DFT results

Sr2Mn2AsF5 in I4mm, tetragonal by r2SCAN+U → computed E_gap 2.3 eV
CdMoO3(SeO3) in P21, monoclinic by HSE06 → computed E_gap 4.7 eV
RbLiReCl6 in Pmmm by r2SCAN+rVV10 → computed E_gap 0.7 eV
LiBe2GaSe4 in I-4, tetragonal by HSE06 → computed E_gap 3.1 eV
Hg3ICl in I4mm, tetragonal by HSE06 → computed E_gap 1.6 eV
KAlTe2 in I-42d, tetragonal by HSE06 → computed E_gap 2.9 eV
NaLiAuBi in Pmmn, orthorhombic by HSE06 → computed E_gap 0.1 eV
CdI2-type germanium diiodide by r2SCAN → computed E_gap 2.3 eV [experimental value: band gap 2.59 eV (optical measurement)]
KIrS2 in R-3m, rhombohedral by HSE06 → computed E_gap 2.3 eV
GdThN2 in I41/amd by r2SCAN → computed E_gap 0.0 eV
RbCuC2 in P42/mmc, tetragonal by HSE06 → computed E_gap 3.2 eV
KNaTe in Pnma by HSE06 → computed E_gap 2.8 eV
lithium magnesium germanate in C2221, orthorhombic by DD-r2SCANH with spin-orbit coupling → computed E_gap 7.9 eV [experimental value: Li2MgGeO4 (orthorhombic Pmn2_1, Pmn21): band gap 5.47 eV (powder, 300 K, diffuse reflectance spectroscopy)]
NaAg5I6 in P3m1, trigonal by HSE06+D3 → computed E_gap 2.7 eV
Cs2NiP2 in Cmcm, orthorhombic by HSE06 → computed E_gap 1.6 eV
Th3Ni4Sb4 in I-42m by HSE06 → computed E_gap 0.6 eV
HgPdSe2 in C2/m, monoclinic by optB86b-vdW → computed E_gap 0.4 eV
Li4Mg2AlSi in R-3m, rhombohedral by HSE06 → computed E_gap 0.0 eV
Pd2HgIn in Pm-3m, cubic by r2SCAN → computed E_gap 0.0 eV
Cs7Rb2Te10 in P2/m by r2SCAN+rVV10 → computed E_gap 0.0 eV
BiCdS2Cl in Pnma by DD-RSH-CAM with spin-orbit coupling → computed E_gap 2.6 eV
thallium(I) fluoride in Pbcm, orthorhombic by HSE06 → computed E_gap 4.2 eV
Ba2CeSnO6 in I4/m, tetragonal by HSE06 → computed E_gap 4.3 eV
CaMgSb in I4/mmm by r2SCAN → computed E_gap 0.0 eV